{"compound": "RuCoCdAl", "space_group": "P4mm", "method": "revPBE", "net magnetic moment [μB per atom]": 0.3}
{"compound": "K2NiO2", "space_group": "I4/mmm", "system": "-3.6% biaxial strain in the (001) plane", "method": "HSE03", "net magnetic moment [μB per atom]": 0.4}
{"compound": "MnZnHf₂O₆", "space_group": "#146", "system": "in the MnZnTi₂O₆ lattice", "method": "GGA-PBE", "net magnetic moment [μB per atom]": 0.5}
{"compound": "Co3Pt3Ni2", "space_group": "R3m", "method": "revPBE", "net magnetic moment [μB per atom]": 1.0}
{"compound": "Mn₄Hg₃Pd", "space_group": "#229", "method": "WC", "net magnetic moment [μB per atom]": 0.0}
{"compound": "RbVMnO₆", "space_group": "#74", "method": "r2SCAN meta-GGA", "net magnetic moment [μB per atom]": 0.1}
{"compound": "sodium iridate", "space_group": "#12", "system": "-4.5% (001) biaxial strain", "method": "GGA-PBE", "net magnetic moment [μB per atom]": 0.2}
{"compound": "iron platinum", "space_group": "#221", "measured": "FePt (P4/mmm): saturation moment per atom 1.7 μB (magnetization)", "method": "revPBE", "remark": "not the ground state", "net magnetic moment [μB per atom]": 1.7}
{"compound": "Mn₂NbVO₇", "space_group": "#46", "method": "PBE+U", "net magnetic moment [μB per atom]": 0.0}
{"compound": "Cu₂TlSe₂O₁₀", "space_group": "#12", "system": "-1.5% (001) biaxial strain", "method": "PBE+U", "net magnetic moment [μB per atom]": 0.1}
{"compound": "MnFePtCo", "space_group": "#99", "method": "GGA-PBEsol", "net magnetic moment [μB per atom]": 2.2}
{"compound": "HgMnTe₂", "space_group": "#8", "method": "WC", "net magnetic moment [μB per atom]": 0.0}
{"compound": "Mn₃InC", "space_group": "#221", "system": "ferromagnetic (111) planes stacked antiferromagnetically", "method": "AM05", "net magnetic moment [μB per atom]": 0.0}
{"compound": "AuCoPO₄", "space_group": "#63", "method": "PBE+U", "net magnetic moment [μB per atom]": 0.0}
{"compound": "half-Heusler TbNiSb", "space_group": "F-43m", "method": "LAK", "net magnetic moment [μB per atom]": 2.0}
{"compound": "CrPtTe₄", "space_group": "#10", "system": "P = 4 GPa", "method": "rev-vdW-DF2", "net magnetic moment [μB per atom]": 0.5}